First-principles data

InGa<sub>3</sub>Al<sub>4</sub>As<sub>8</sub> (C2), external pressure of 1.5 GPa / HSE06 / computed energy gap: 1.74 eV
Pb<sub>4</sub>Sn<sub>2</sub>STe<sub>5</sub> (P3m1) / TPSSh / computed minimum direct band gap: 0.824 eV
CsGaSe<sub>3</sub> (Cc) / LDA / computed minimum direct band gap: 1.726 eV [measured: CsGaSe3 (monoclinic, one-dimensional chains with diselenide units, P21/c): band gap 2.17 eV (powder, UV/vis diffuse reflectance)]
AgF<sub>2</sub>H (R-3m) / PBEsol / ρ<sub>calc</sub>: 4.413 g/cm3 / average nearest-neighbor distance: 1.470 angstrom / a-axis length: 3.692 angstrom / c: 14.05 angstrom / mean bond length between the Ag site and its 6 nearest neighbours: 2.444 angstrom
Ag<sub>4</sub>Cu<sub>3</sub>Al (I4/mmm), +2.4% [001] uniaxial strain / r²SCAN / a-axis length: 3.918 angstrom / c: 15.48 angstrom / ρ<sub>calc</sub>: 9.072 g/cm3 / average nearest-neighbor distance: 2.735 angstrom / shortest Ag nearest-neighbour distance: 2.724 angstrom / maximum first-shell bond length around silver: 2.772 angstrom
C4H9NO2Se (P-1), -0.5% uniaxial strain along [010] / rVV10 / volume: 9.0 A^3/atom
TeSe (P1), uniaxial strain ∥ [100]: +1%, transverse dimensions constant / HSE06+D3 / computed energy gap: 1.39 eV [measured: unstrained Se0.5Te0.5 (alloy, P3121): optical gap 0.75 eV (approximate, nominal composition, optical absorption)]
D0a NbPt<sub>3</sub>, (001) in-plane biaxial strain of -1% / PBEsol / computed energy gap: 0.00 eV
Hg<sub>2</sub>SiTe<sub>4</sub> (I-42m) / DD-r²SCANH / computed minimum direct band gap: 1.440 eV
C<sub>15</sub>H<sub>10</sub>O<sub>2</sub> (P-1) / r²SCAN+D3(BJ) (remark: doubtful: the cell isn't fully relaxed) / computed minimum direct band gap: 1.896 eV
Ta<sub>3</sub>B<sub>2</sub> (P4/mbm) / HSE06 / volume: 12.6 A^3/atom
CrNi3S4 (P-43m) / r²SCAN / mean density of states in a window of roughly ±0.2 eV centred on E<sub>F</sub>: 1.077 states/eV per atom
CaBeSbH (P3m1) / PBEsol+D3(BJ) / E<sub>form</sub>: -0.64 eV atom⁻¹
UCo2Ge2 (I4/mmm) / WC (remark: doubtful: the cells may be in different spin or electronic states, so their differences needn't come from the stated change) / mean density of states in a window of roughly ±0.2 eV centred on E<sub>F</sub>: 2.734 states/eV per atom / maximum local spin moment: 0.000 μB
BaLaCuS<sub>3</sub> (Cmcm) / r²SCAN / E<sub>form</sub>: -2.00 eV atom⁻¹
CuBSSe (Cc), (100) in-plane biaxial strain of -0.8% / PBEsol / average electron effective mass: 0.42 m0